Computed values

According to PET-OMAD-S (machine-learned potential), L10 AgPd has an arithmetic mean of the Voigt and Reuss shear moduli of 47.99 GPa, a Young's modulus (Voigt–Reuss–Hill average) of 129.9 GPa, an ω_max(Γ) of the simulation cell of 201.7 cm⁻¹, an enthalpy of mixing ΔH_mix with respect to pure Fm-3m silver and Fm-3m palladium of -9.506 meV atom⁻¹, a Poisson's ratio νH in the Hill approximation of 0.353 and an isotropic aggregate VP of 4.294 km s⁻¹. At the PET-OMAD-S (machine-learned potential) level, Cu3Au-type NbIr3 shows an arithmetic mean of the Voigt and Reuss shear moduli of 191.2 GPa, a Young's modulus (Voigt–Reuss–Hill average) of 474.3 GPa, a C11 of 493.6 GPa, a C12 of 209.5 GPa, a C44 of 233.4 GPa and a Poisson's ratio νH in the Hill approximation of 0.240. At the DFT (PBEsol) level, Be4TeSe3 (P-43m) shows an arithmetic mean of the Voigt and Reuss shear moduli of 49.43 GPa, a Young's modulus (Voigt–Reuss–Hill average) of 121.1 GPa, an ω_max(Γ) of the simulation cell of 615.1 cm⁻¹, a BeTe–BeSe mixing energy (F-43m endmembers as reference) of 30.34 meV atom⁻¹, a Poisson's ratio νH in the Hill approximation of 0.225 and an isotropic aggregate VP of 5.519 km s⁻¹. According to DFT (PBEsol), In4SbP3 (P-43m) has an arithmetic mean of the Voigt and Reuss shear moduli of 27.11 GPa, a Young's modulus (Voigt–Reuss–Hill average) of 70.39 GPa, an ω_max(Γ) of the simulation cell of 295.4 cm⁻¹, an InP–InSb mixing energy (F-43m endmembers as reference) of 41.50 meV atom⁻¹, a Poisson's ratio νH in the Hill approximation of 0.298 and a hardness (Vickers, empirical estimate) of 4.093 GPa. In the lab, La (Fm-3m) shows a C11 of 34.5 GPa (fcc, single crystal, 298 K, metastable fcc phase), a C12 of 20.4 GPa (fcc, single crystal, 298 K, metastable fcc phase), a C44 of 18 GPa (fcc, single crystal, 298 K, metastable fcc phase) and a Poisson's ratio of 0.28 (fcc, polycrystal, derived from measured elastic moduli). In the lab, La (P63/mmc) shows a shear modulus of 15.2 GPa (polycrystal, 298 K). In the lab, La (hcp, P63/mmc) shows a Young's modulus of 38.4 GPa. According to PET-OMAD-S (machine-learned potential), fcc La (Fm-3m) has an arithmetic mean of the Voigt and Reuss shear moduli of 1.61 GPa, a Young's modulus (Voigt–Reuss–Hill average) of 4.74 GPa, a C11 of 30.50 GPa, a C12 of 26.46 GPa, a C44 of 1.39 GPa and a Poisson's ratio νH in the Hill approximation of 0.472. According to DFT (PBEsol), K4BeP2 (R-3m) has an arithmetic mean of the Voigt and Reuss shear moduli of 8.80 GPa, a Young's modulus (Voigt–Reuss–Hill average) of 22.88 GPa, a C11 of 34.59 GPa, a C12 of 11.95 GPa and a C13 of 7.68 GPa. As measured, SiO2 (P42/mnm) has a shear modulus of 220 GPa (stishovite), a Young's modulus of 536.2 GPa (stishovite), a C11 of 455 GPa (single crystal, Brillouin scattering), a C12 of 211 GPa (stishovite (rutile structure), 298 K), a C13 of 204 GPa (stishovite, Brillouin scattering) and a C33 of 776 GPa (stishovite (rutile structure), 298 K). According to DFT (PBEsol), stishovite (SiO2) (P42/mnm) has an arithmetic mean of the Voigt and Reuss shear moduli of 209.7 GPa, a Young's modulus (Voigt–Reuss–Hill average) of 507.6 GPa, a C11 of 419.4 GPa, a C12 of 196.3 GPa, a C13 of 186.3 GPa and a C33 of 715.5 GPa. Experiment gives CsBr (Pm-3m) a C11 of 34.4 GPa (at 4.2 K, on a single crystal) and a C12 of 10.3 GPa (at 4.2 K, on a single crystal). Experiment gives unstrained CsBr (CsCl structure, Pm-3m) a shear modulus of 8.84 GPa (293 K, Hill average of single-crystal constants, ultrasonic pulse). Experiment gives unstrained CsBr (cubic, Pm-3m) a Young's modulus of 23 GPa (293 K, polycrystal average from single-crystal data). According to DFT (PBEsol), cesium bromide (CsBr) (Pm-3m) (at the lattice parameters of CsCl) has an arithmetic mean of the Voigt and Reuss shear moduli of 15.60 GPa, a Young's modulus (Voigt–Reuss–Hill average) of 39.78 GPa, a C11 of 45.95 GPa, a C12 of 21.19 GPa and a C44 of 18.21 GPa. Experimentally, unstrained GaSb (F-43m) has a shear modulus of 34.2 GPa (isotropic average of measured elastic constants) and a longitudinal speed of sound of 4.3 km/s. Experimentally, unstrained GaSb (sphalerite, F-43m) has a Poisson's ratio of 0.3. Experimentally, unstrained GaSb (zincblende, F-43m) has a Young's modulus of 88 GPa (isotropic polycrystal average). At the DFT (PBEsol) level, zinc-blende GaSb (F-43m) (-2.4% biaxial strain in the (001) plane) shows an arithmetic mean of the Voigt and Reuss shear moduli of 31.06 GPa, a Young's modulus (Voigt–Reuss–Hill average) of 79.20 GPa, a ΔE vs. the undeformed cell of 9.432 meV atom⁻¹, an avg. in-plane stress (+ = tension) of -2.217 GPa, a Poisson's ratio νH in the Hill approximation of 0.275 and an isotropic aggregate VP of 4.180 km s⁻¹. Measurements on InP (F-43m) find a shear modulus of 34.3 GPa (isotropic average of measured elastic constants), a Young's modulus of 95 GPa (polycrystal), a C11 of 102.2 GPa (single crystal, 298 K), a C12 of 56 GPa, a C44 of 45.6 GPa and a Poisson's ratio of 0.36. At the DFT (PBEsol) level, indium phosphide (InP) shows an arithmetic mean of the Voigt and Reuss shear moduli of 32.49 GPa, a Young's modulus (Voigt–Reuss–Hill average) of 83.91 GPa, a C11 of 95.19 GPa, a C12 of 52.89 GPa, a C44 of 43.33 GPa and a Poisson's ratio νH in the Hill approximation of 0.291. In experiments on SnTe (Fm-3m), the shear modulus is 19.7 GPa (ultrasonic pulse echo), the Young's modulus is 51.2 GPa (ultrasonic pulse echo), the C11 is 112.5 GPa (298 K), the C12 is 7.5 GPa (298 K), the C44 is 9.69 GPa (298 K) and the Poisson's ratio is 0.3 (ultrasonic pulse echo). According to DFT (PBEsol), beta-SnTe has an arithmetic mean of the Voigt and Reuss shear moduli of 31.33 GPa, a Young's modulus (Voigt–Reuss–Hill average) of 77.18 GPa, a C11 of 139.5 GPa, a C12 of 2.17 GPa, a C44 of 17.37 GPa and a Poisson's ratio νH in the Hill approximation of 0.232. Measurements on CdTiO3 (perovskite, Pnma) find a shear modulus of 98 GPa (isotropic aggregate value). At the DFT (PBEsol) level, rhombohedral CdTiO3 shows an arithmetic mean of the Voigt and Reuss shear moduli of 52.72 GPa, a Young's modulus (Voigt–Reuss–Hill average) of 143.1 GPa, a C11 of 289.8 GPa, a C12 of 156.2 GPa, a C13 of 108.5 GPa and a C33 of 214.2 GPa. At the PET-OMat-S (machine-learned potential) level, TiRu2Ga (P4/mmm) shows an arithmetic mean of the Voigt and Reuss shear moduli of 89.17 GPa, a Young's modulus (Voigt–Reuss–Hill average) of 233.1 GPa, a C11 of 299.6 GPa, a C12 of 163.8 GPa, a C13 of 140.3 GPa and a C33 of 326.9 GPa. Measurements on CaO (Fm-3m) find a shear modulus of 81 GPa, a Young's modulus of 200 GPa (ceramic), a C11 of 224 GPa (lime, single crystal, 298 K), a C12 of 59 GPa (NaCl type, single crystal, 298 K), a C44 of 80.6 GPa (cubic) and a Poisson's ratio of 0.21 (polycrystal, 298 K). At the DFT (PBE) level, calcium oxide (CaO) shows an arithmetic mean of the Voigt and Reuss shear moduli of 74.30 GPa, a Young's modulus (Voigt–Reuss–Hill average) of 180.6 GPa, a C11 of 202.2 GPa, a C12 of 57.63 GPa, a C44 of 75.67 GPa and a Poisson's ratio νH in the Hill approximation of 0.215. In experiments on Mg2Si (Fm-3m), the shear modulus is 47.6 GPa (Voigt average from measured stiffnesses), the Young's modulus is 120 GPa (antifluorite), the C11 is 121 GPa (single crystal, 298 K, adiabatic), the C12 is 22 GPa (single crystal, 298 K, adiabatic), the C44 is 46.4 GPa (sound velocities) and the Poisson's ratio is 0.18. At the DFT (PBEsol) level, Mg2Si (Fm-3m) shows an arithmetic mean of the Voigt and Reuss shear moduli of 46.23 GPa, a Young's modulus (Voigt–Reuss–Hill average) of 108.8 GPa, a C11 of 118.8 GPa, a C12 of 24.73 GPa, a C44 of 45.71 GPa and a Poisson's ratio νH in the Hill approximation of 0.177. At the PET-OMAD-S (machine-learned potential) level, yttrium ruthenium germanide (YRu2Ge2) (I4/mmm) shows an arithmetic mean of the Voigt and Reuss shear moduli of 56.29 GPa, a Young's modulus (Voigt–Reuss–Hill average) of 148.4 GPa, a C11 of 212.0 GPa, a C12 of 89.01 GPa, a C13 of 107.3 GPa and a C33 of 191.4 GPa. According to DFT-LDA, K2Mg2SbP (Imma) has an arithmetic mean of the Voigt and Reuss shear moduli of 17.78 GPa, a Young's modulus (Voigt–Reuss–Hill average) of 44.47 GPa, an ω_max(Γ) of the simulation cell of 323.4 cm⁻¹, a KMgSb–KMgP mixing energy (P4/nmm endmembers as reference) of 19.1 meV atom⁻¹, a Poisson's ratio νH in the Hill approximation of 0.251 and an isotropic aggregate VP of 4.298 km s⁻¹. According to SevenNet-l3i5 (machine-learned potential), intermetallic InAuPdSn (P3m1) has an arithmetic mean of the Voigt and Reuss shear moduli of 15.46 GPa, a Young's modulus (Voigt–Reuss–Hill average) of 43.58 GPa, a C11 of 93.44 GPa, a C12 of 76.13 GPa, a C13 of 65.45 GPa and a C33 of 127.0 GPa. At the DFT (PBEsol) level, Li3AuO (Pm-3m) shows an arithmetic mean of the Voigt and Reuss shear moduli of 36.38 GPa, a Young's modulus (Voigt–Reuss–Hill average) of 90.05 GPa, a C11 of 93.83 GPa, a C12 of 38.89 GPa and a C44 of 43.91 GPa. According to PET-OMAD-S (machine-learned potential), intermetallic Sc3RhAu2 (P-3m1) has an arithmetic mean of the Voigt and Reuss shear moduli of 42.03 GPa, a Young's modulus (Voigt–Reuss–Hill average) of 112.7 GPa, an ω_max(Γ) of the simulation cell of 234.0 cm⁻¹, a ScRh–ScAu mixing energy (Pm-3m endmembers as reference) of 33.22 meV atom⁻¹, a Poisson's ratio νH in the Hill approximation of 0.341 and an isotropic aggregate VP of 4.229 km s⁻¹. Experimentally, ZrB2 (P6/mmm) at ambient pressure has a shear modulus of 221.2 GPa, a Young's modulus of 489 GPa, a C12 of 56.9 GPa (single crystal, 300 K), a C13 of 120.5 GPa (single crystal, 300 K) and a C33 of 436.1 GPa (single crystal, 300 K). Experimentally, ZrB2 (hexagonal, P6/mmm) at ambient pressure has a C11 of 568 GPa. At the PET-OMAD-S (machine-learned potential) level, AlB2-type ZrB2 (at 10 GPa) shows an arithmetic mean of the Voigt and Reuss shear moduli of 223.8 GPa, a Young's modulus (Voigt–Reuss–Hill average) of 519.3 GPa, a C11 of 569.0 GPa, a C12 of 58.57 GPa, a C13 of 158.8 GPa and a C33 of 406.5 GPa. Experiment gives unstrained SiC (alpha, P63mc) a shear modulus of 192 GPa (293 K). Experiment gives unstrained SiC (phase not stated) a Poisson's ratio of 0.17 (ceramic grade SiC-1). Experiment gives unstrained SiC (phase not stated, 4-layer polytype) a Young's modulus of 428 GPa (ceramic, 298 K, densified with 1.65 wt% Al at 2200 C, mixed 4H/6H/15R polytypes). According to PBE+D3(BJ), SiC (Cmmm) (shear strain of +4.5% between the [010] and [100] directions) has an arithmetic mean of the Voigt and Reuss shear moduli of 56.53 GPa, a Young's modulus (Voigt–Reuss–Hill average) of 145.9 GPa, a ΔE vs. the undeformed cell of 1.174 meV atom⁻¹, a shear stress component of 0.619 GPa and a Poisson's ratio νH in the Hill approximation of 0.291. Experimentally, ZnS (F-43m) has a shear modulus of 33 GPa (cubic, polycrystal, 293 K, isotropic average from single-crystal data), a Young's modulus of 74.5 GPa (Cleartran), a C11 of 102 GPa (cubic), a C12 of 65.3 GPa (zincblende, 300 K) and a C44 of 44.83 GPa (cubic, single crystal, 300 K, ultrasonic). At the DFT-LDA level, sphalerite (ZnS) shows an arithmetic mean of the Voigt and Reuss shear moduli of 37.43 GPa, a Young's modulus (Voigt–Reuss–Hill average) of 98.14 GPa, a C11 of 116.7 GPa, a C12 of 71.44 GPa and a C44 of 52.43 GPa. At the PET-OMAD-S (machine-learned potential) level, NbRuSb half-Heusler shows an arithmetic mean of the Voigt and Reuss shear moduli of 61.05 GPa, a Young's modulus (Voigt–Reuss–Hill average) of 163.3 GPa, a C11 of 251.5 GPa, a C12 of 125.4 GPa, a C44 of 59.76 GPa and an ω_max(Γ) of the simulation cell of 233.6 cm⁻¹. At the PET-OMAD-S (machine-learned potential) level, AlBNAs (R3m) shows an arithmetic mean of the Voigt and Reuss shear moduli of 88.11 GPa, a Young's modulus (Voigt–Reuss–Hill average) of 220.3 GPa, a C11 of 299.0 GPa, a C12 of 81.00 GPa, a C13 of 62.92 GPa and a C33 of 310.5 GPa. According to PET-OMAD-S (machine-learned potential), A-La2O3 (at 2 GPa) (remark: doubtful: it relaxed to a cell whose proportions differ from the given one's by over 8%) has an arithmetic mean of the Voigt and Reuss shear moduli of 63.84 GPa, a Young's modulus (Voigt–Reuss–Hill average) of 160.2 GPa, a C11 of 358.5 GPa, a C12 of 59.44 GPa, a C13 of 54.83 GPa and a C33 of 99.26 GPa. According to PET-OMat-S (machine-learned potential), delafossite CuScO2 (R-3m) has an arithmetic mean of the Voigt and Reuss shear moduli of 46.07 GPa, a Young's modulus (Voigt–Reuss–Hill average) of 124.3 GPa, a C11 of 203.7 GPa, a C12 of 67.62 GPa, a C13 of 94.19 GPa and a C33 of 370.4 GPa. Experiment gives Si (Fd-3m) at ambient pressure a shear modulus of 68.1 GPa (isotropic-solid value), a Young's modulus of 165 GPa (bulk) and a C11 of 165.7 GPa (single crystal, 298 K, adiabatic). Experiment gives Si (diamond, Fd-3m) at ambient pressure a C12 of 63.94 GPa (single crystal) and a C44 of 79.2 GPa (single crystal). According to DFT (PBE), diamond cubic Si (Fd-3m) (at 6 GPa) has an arithmetic mean of the Voigt and Reuss shear moduli of 64.37 GPa, a Young's modulus (Voigt–Reuss–Hill average) of 162.4 GPa, a C11 of 177.8 GPa, a C12 of 81.59 GPa and a C44 of 78.21 GPa. According to DFT (PBEsol), cubic Li2S has an arithmetic mean of the Voigt and Reuss shear moduli of 33.66 GPa, a Young's modulus (Voigt–Reuss–Hill average) of 79.89 GPa, a C11 of 86.13 GPa, a C12 of 20.70 GPa and a C44 of 34.31 GPa. According to SevenNet-l3i5 (machine-learned potential), GaAuPdSn (P3m1) has an arithmetic mean of the Voigt and Reuss shear moduli of 8.18 GPa, a Young's modulus (Voigt–Reuss–Hill average) of 23.76 GPa, a C11 of 86.63 GPa, a C12 of 79.78 GPa, a C13 of 79.11 GPa and a C33 of 125.4 GPa. According to DFT (PBEsol), zinc cadmium sulfide (ZnCdS2) (P-4m2) has an arithmetic mean of the Voigt and Reuss shear moduli of 24.50 GPa, a Young's modulus (Voigt–Reuss–Hill average) of 65.80 GPa, an ω_max(Γ) of the simulation cell of 306.0 cm⁻¹, a ZnS–CdS mixing energy (F-43m endmembers as reference) of 16.10 meV atom⁻¹, a Poisson's ratio νH in the Hill approximation of 0.343 and an isotropic aggregate VP of 4.721 km s⁻¹. According to PET-OMAD-S (machine-learned potential), rock salt ScSb has an arithmetic mean of the Voigt and Reuss shear moduli of 36.36 GPa, a Young's modulus (Voigt–Reuss–Hill average) of 92.59 GPa, a C11 of 166.9 GPa, a C12 of 18.56 GPa, a C44 of 21.57 GPa and a Poisson's ratio νH in the Hill approximation of 0.273.